GGA-PBE gives IScSe₂Sn (I4̄m2) (uniaxial strain ε = +2% along [001]) a strain energy of 2.234 meV per atom and a σ_uniaxial (tensile > 0) of 1.076 GPa.
PBE+D3(BJ) predicts that InGa3Se4 (P3m1) has a hole effective mass (harmonic mean over directions) of 0.171 m_0, a G_Hill of 18.00 GPa, an E_VRH of 45.06 GPa, a C11 of 83.73 GPa and a C12 of 24.49 GPa.
PET-MAD-S 1.6 (machine-learned potential) gives AlAs₂Ga₃N₂ (Cm) an average volume per atom of 16.2 Å3/atom.
rVV10 predicts that Zr2CH (R-3m) has an electronic DOS in a window of about ±0.2 eV centered on the Fermi energy of 0.532 states/eV per atom and an average v_F of 3.997 10⁵ m/s.
PW91 predicts that bct tin (I4/mmm) has an average volume per atom of 27.5 Å3/atom. In the lab, Sn (I4/mmm) shows a volume of 29.51 Å³/atom (diffraction).
r2SCAN+D3(BJ)-ATM predicts that ReS₅Se₃Ti₃ (P3m1) has a ΔH_f of -1.07 eV atom⁻¹.
GGA-PBEsol predicts that lanthanum lutetium oxide (C2/m) (uniaxial strain ε = +2% along [100]) has a strain energy of 1.733 meV per atom and a σ_uniaxial (tensile > 0) of 2.011 GPa.
SevenNet-0 (machine-learned potential) predicts that Al₄C₄Nb (P3̄m1) has an average volume per atom of 11.6 Å3/atom.